Computed values

rSCAN gives elemental selenium (Se) in Pm-3m, No. 221 (at 1.5 gigapascals) a volume of 22 Å³ per atom. Measurements on Se (P21/c) at ambient pressure find a volume of 29.25 Å³/atom (150 K, diffraction).
r2SCAN gives Mo<sub>2</sub>WTaC<sub>4</sub> in P3m1, No. 156 a volume of 11 Å³ per atom.
r2SCAN predicts that layered perovskite VSr<sub>2</sub>O<sub>4</sub> has a volume of 13 Å³ per atom. Measurements on it find a volume of 13.22 Å³/atom (diffraction).
r2SCAN predicts that Co<sub>21</sub>Mn<sub>2</sub>B<sub>6</sub> in Fm-3m, No. 225 (at 1.5 gigapascals) has a volume of 10 Å³ per atom.
r2SCAN gives AlBiO<sub>3</sub> in P2<sub>1</sub>/m, No. 11 a volume of 13 Å³ per atom.
HSE06 predicts that N-diniobium pentoxide (+2% (001) biaxial strain) has a volume of 14 Å³ per atom. As measured, unstrained Nb2O5 (C2/c) has a volume of 11.91 Å³/atom (diffraction).
PBEsol gives RhTa in Pnma, No. 62 a volume of 16 Å³ per atom.
PBEsol gives Fe2CoAlC in P4/mmm (at 1.5 GPa) a volume of 10 Å³ per atom.
HSE06+D3 predicts that HfS3 in Cmcm (-1% biaxial strain in the (010) plane) has a volume of 21 Å³ per atom.
PBEsol gives CoYSm in Immm, No. 71 (-0.5% (100) biaxial strain) (remark: doubtful) a volume of 24 Å³ per atom.
MS2 gives PdMn in P4/mmm a volume of 14 Å³ per atom. Experimentally, PdMn (P4/mmm) has a volume of 14.84 Å³/atom (diffraction).
PET-OMat-S (machine-learned potential) predicts that Al<sub>5</sub>P<sub>4</sub>Sb in R3m, No. 160 ([0001] axis strained uniaxially by -0.75%) has a volume of 22 Å³ per atom.
PET-OMat-S (machine-learned potential) gives Al<sub>3</sub>Sc<sub>2</sub>SiGe in P-1, No. 2 (+4.5% (001) biaxial strain) a volume of 19 Å³ per atom.
r2SCAN gives Cr3Al4In4 in Cm (remark: not the ground state) a volume of 18 Å³ per atom.
LDA gives magnesium orthostannate (Mg<sub>2</sub>SnO<sub>4</sub>) in Cmc2<sub>1</sub>, No. 36 a volume of 11 Å³ per atom.
r2SCAN gives Ta4Au in Fmmm (-0.8% biaxial strain in the (001) plane) a volume of 18 Å³ per atom.